First-principles data

PBE run on Al3As2Sb (P3m1) finished: theoretical energy band gap = 0.57 eV
r2SCAN run on VGeSi (Fdd2, orthorhombic) finished: lattice parameter a = 4.639 Å, lattice parameter b = 8.482 Å, c = 8.227 Å, D_calc = 6.223 g/cm3, mean NN distance = 2.500 Å, shortest Ge–X distance (X in the first shell) = 2.490 Å
SevenNet-0 (machine-learned potential) run on MgCdZn₂O₄ (Cm, monoclinic) finished: bulk elastic modulus = 116 GPa
PBEsol run on SnSiO₄ (Cmmm, orthorhombic), on the lattice of GeSiO4 finished: mean NN distance = 1.754 Å, ⟨d⟩ from the Sn site to its 6 NNs = 1.948 Å
PBEsol run on LiCu₄BiO₄ (C2, monoclinic) (remark: doubtful) finished: orientationally averaged electronic relative permittivity εr,∞ = 8.746
PBE run on AlInGa₂O₆ (P3̄m1, trigonal) finished: mean atomic volume = 11.2 A^3/atom
r²SCAN+rVV10 run on wurtzite CdTe (P63mc), +1.6% biaxial strain in the (0001) plane finished: mean atomic volume = 35.4 A^3/atom; vs lab value: unstrained CdTe (F-43m): volume = 34.01 Å³/atom (diffraction)
PET-OMAD-S (machine-learned potential) run on YGa2AlN4 (I-4m2) (remark: without LO-TO splitting) finished: top zone-centre optical mode = 703 1/cm
SCAN run on SiO₂ (I4₁/amd, tetragonal) (remark: doubtful: it includes the strain energy of another functional's geometry) finished: formation energy per atom = -2.89 eV atom⁻¹; vs lab value: SiO2 (quartz, P3121): formation enthalpy = -217.5 kcal/mol (298 K)
PET-OMAD-S (machine-learned potential) run on SrMg₂ Laves phase finished: formation energy per atom = -0.11 eV atom⁻¹; vs lab value: formation enthalpy = -21.3 kJ/mol (MgZn2 type (C14), 298 K)
HSE06 run on Sn2ZrTiO6 (P4mm) (remark: doubtful: the step to a band edge, which was taken from another method's bands, may not hold here) finished: theoretical energy band gap = 2.81 eV
TPSS run on TiV₂ (Fd3̄m, cubic), on the lattice of HfV2 finished: D(E) averaged from about 0.2 eV below to about 0.2 eV above EF = 2.329 states/eV per atom, spin polarisation of the electronic states near the Fermi level = -47.18 %, largest on-site spin moment = 0.493 Bohr magnetons
PBE run on Li₆CdCl₈ (Fm3̄m, cubic) finished: mean atomic volume = 19.1 A^3/atom
PBE run on Y2HfSiO7 (Cm), +1% uniaxial strain along [001] finished: me* = 0.49 m0
HSE06 run on 1T-HfSe₂, +0.5% biaxial strain in the (0001) plane finished: theoretical smallest valence-to-conduction band gap at the same k-point = 2.093 eV; vs lab value: unstrained HfSe2 (1T, P-3m1): smallest direct gap = 2.02 eV (reflectivity)
PBEsol run on IrO2 (Fm-3m), on the lattice of HfO2 finished: total magnetic moment per atom = 0.00 Bohr magnetons per atom
SevenNet-l3i5 (machine-learned potential) run on HfMoN₂ (P3̄m1, trigonal) finished: bulk elastic modulus = 350 GPa
HSE06@PBE run on K₄CdAs₂ (R3̄m, rhombohedral) finished: theoretical smallest valence-to-conduction band gap at the same k-point = 1.336 eV
PBEsol run on Si₄C₃Ge (Cm, monoclinic), -1.5% uniaxial strain along [100] finished: mean atomic volume = 12.5 A^3/atom
PBEsol run on ScCu₂InO₄ (C2/m, monoclinic) finished: me* = 0.51 m0
r2SCAN run on NbSTe (P6̄m2, hexagonal) finished: D(E) averaged from about 0.2 eV below to about 0.2 eV above EF = 1.143 states/eV per atom
PBEsol run on CuMnV₂Se₇ (C2, monoclinic) finished: D(E) averaged from about 0.4 eV below to about 0.4 eV above EF = 0.576 states/eV per atom, spin polarisation of the electronic states near the Fermi level = 14.58 %, largest on-site spin moment = 3.328 Bohr magnetons
PBEsol run on PdNi3 (Fm-3m), at 12 GPa finished: D(E) averaged from about 0.2 eV below to about 0.2 eV above EF = 1.564 states/eV per atom, ⟨vF⟩ = 2.518 10⁵ m/s, spin polarisation of the electronic states near the Fermi level = -42.36 %, largest on-site spin moment = 0.556 Bohr magnetons
PET-MAD-S 1.6 (machine-learned potential) run on SrMgF₄ (Pmn2₁, orthorhombic) finished: mean atomic volume = 12.4 A^3/atom; vs lab value: SrMgF4 (P21): volume = 13.31 Å³/atom (298 K, diffraction)
PET-OMat-S (machine-learned potential) run on LaBiTi₂O₆ (P4/mmm, tetragonal) finished: C11 = 296.8 GPa, C12 = 123.8 GPa, C13 = 122.7 GPa, C33 = 266.9 GPa, C44 = -65.95 GPa
HSE06@PBE run on Mg₆CdZnO₈ (P2/m, monoclinic), +1.5% biaxial strain in the (010) plane, other dimensions held finished: theoretical smallest valence-to-conduction band gap at the same k-point = 4.219 eV
rev-vdW-DF2 run on In₃GaSe₂S₂ (R3m, rhombohedral), +0.8% biaxial strain in the (0001) plane (remark: doubtful: the gap is so narrow that the bands may be inverted) finished: me* = 0.10 m0
PBE run on KO₃Br (R3m, rhombohedral), +1.6% uniaxial strain along [1-100] finished: static dielectric constant = 7.0; vs lab value: unstrained KO3Br (R3m): static permittivity = 7.3 (298 K, at 2 MHz)
PET-MAD-S 1.6 (machine-learned potential) run on TiTaVSi₆ (P2, monoclinic), +1% biaxial strain in the (100) plane finished: mean atomic volume = 13.7 A^3/atom
PBE run on ScTaO4 (P21/c), -3.6% biaxial strain in the (001) plane (remark: doubtful) finished: me* = 1.70 m0
PET-OMat-S (machine-learned potential) run on HfTiNb₂N₄ (P2/m, monoclinic) finished: mean atomic volume = 10.9 A^3/atom
LDA run on NiAs-type CrSb, no spin finished: D(E) averaged from about 0.2 eV below to about 0.2 eV above EF = 1.077 states/eV per atom